Simulation summary

* Mg2Hg3S4Se (space group I-4m2): r2SCAN elastic stiffness coefficient c33 65.20 GPa, elastic stiffness coefficient c44 24.60 GPa, Poisson's ratio from the Hill-averaged bulk and shear moduli 0.361, polycrystalline P-wave velocity 3.679 km/s, polycrystalline transverse sound velocity 1.716 km/s, Debye temperature ΘD from the average sound velocity 195.7 K
* hexagonal hafnium nitride (space group P6_3/mmc, #194), started as P63/mmc: r2SCAN elastic stiffness coefficient c33 580.0 GPa, elastic stiffness coefficient c44 122.4 GPa, Poisson's ratio from the Hill-averaged bulk and shear moduli 0.248, polycrystalline P-wave velocity 6.026 km/s, polycrystalline transverse sound velocity 3.486 km/s, Debye temperature ΘD from the average sound velocity 508.7 K [measured: HfN (Fm-3m): Poisson's ratio 0.28 (sound velocity); HfN (NaCl type, Fm-3m): Debye temperature 291 K (298 K, diffraction, X-ray Debye-Waller factors)]